First-principles data

ordered Si0.5Ge0.5 in P-6m2, no. 187 by r2SCAN -> lattice parameter a 3.907 angstrom, c 6.451 angstrom, density ρ 3.923 g cm⁻³, nearest-neighbor distance averaged over all atoms 2.380 angstrom, smallest separation between two non-hydrogen atoms 2.364 angstrom
ordered W0.75Mo0.25S2 in Imm2, no. 44, Fe_Mo center, 1 in 4 by PBE+D3(BJ) -> lattice parameter a 3.161 angstrom, b-axis lattice constant 24.19 angstrom, c 5.446 angstrom, average bond length at the dopant site (6 nearest neighbors) 2.292 angstrom, lattice volume change on a per-atom basis -0.305 %
η-MgZn2 by PBEsol -> lattice parameter a 5.140 angstrom, c 8.325 angstrom [expt.: a = 5.2, c = 8.5 Å (hexagonal, rod precipitate in Mg alloy)]
CuCr2S4 in I41/amd, no. 141 by PBEsol -> lattice parameter a 6.847 angstrom, c 9.676 angstrom
wurtzite MgTe in P63mc, no. 186 by r2SCAN -> lattice parameter a 4.573 angstrom, c 7.453 angstrom [expt.: a = 4.52, c = 7.33 Å (wurtzite)]
baddeleyite-type TaNO by LDA -> lattice parameter a 4.929 angstrom, b-axis lattice constant 5.003 angstrom, c 5.150 angstrom, density ρ 11.20 g cm⁻³, nearest-neighbor distance averaged over all atoms 2.014 angstrom, conventional unit cell angle β 99.88 ° [expt.: a = 4.968, b = 5.037, c = 5.185 Å (powder, on the paper's own axes)]
SnSi11 in P-4m2, no. 115 by PBEsol -> lattice parameter a 3.906 angstrom, c 16.59 angstrom
HfSiC2 in R3m, no. 160, Ga_Si center, 1 in 7 by PBEsol -> lattice parameter a 3.316 angstrom, c 16.66 angstrom, lattice volume change on a per-atom basis 1.306 %
CaCl2 in R-3m by r2SCAN+D3(BJ) -> lattice parameter a 4.108 angstrom, c 16.83 angstrom
Ru2WN3 in P3m1 by PBEsol -> lattice parameter a 2.812 angstrom, c 19.20 angstrom
α-GeTe in R3m, no. 160 by PBEsol -> lattice parameter a 4.156 angstrom, c 10.43 angstrom [expt.: a = 4.163 Å (powder X-ray diffraction)]
ZrAg5Sn2 in Pmm2 by r2SCAN -> lattice parameter a 4.700 angstrom, b-axis lattice constant 5.902 angstrom, c 5.674 angstrom
TiTaAlC in P-3m1, no. 164, Si_Al center, 1 in 8 by PBE -> lattice parameter a 3.079 angstrom, c 13.74 angstrom, average bond length at the dopant site (12 nearest neighbors) 2.949 angstrom, lattice volume change on a per-atom basis -0.856 %
ordered Ge0.75Si0.25 in R-3m, no. 166, Ga_Ge center (site 2 of 3), under +1% of biaxial strain in the (0001) plane ({111} on the underlying cubic axes), 1 in 24 by PBE -> lattice parameter a 4.057 angstrom, c 39.27 angstrom, average bond length at the dopant site (4 nearest neighbors) 2.470 angstrom, lattice volume change on a per-atom basis 0.344 %
TaVWN3 in P-6, Nb substituting for Ta, 25% Nb by r2SCAN -> lattice parameter a 5.098 angstrom, c 2.815 angstrom, average bond length at the dopant site (6 nearest neighbors) 2.146 angstrom, lattice volume change on a per-atom basis -0.018 %
In6P3As2Sb in P3m1, no. 156 by PBEsol -> lattice parameter a 4.266 angstrom, c 21.02 angstrom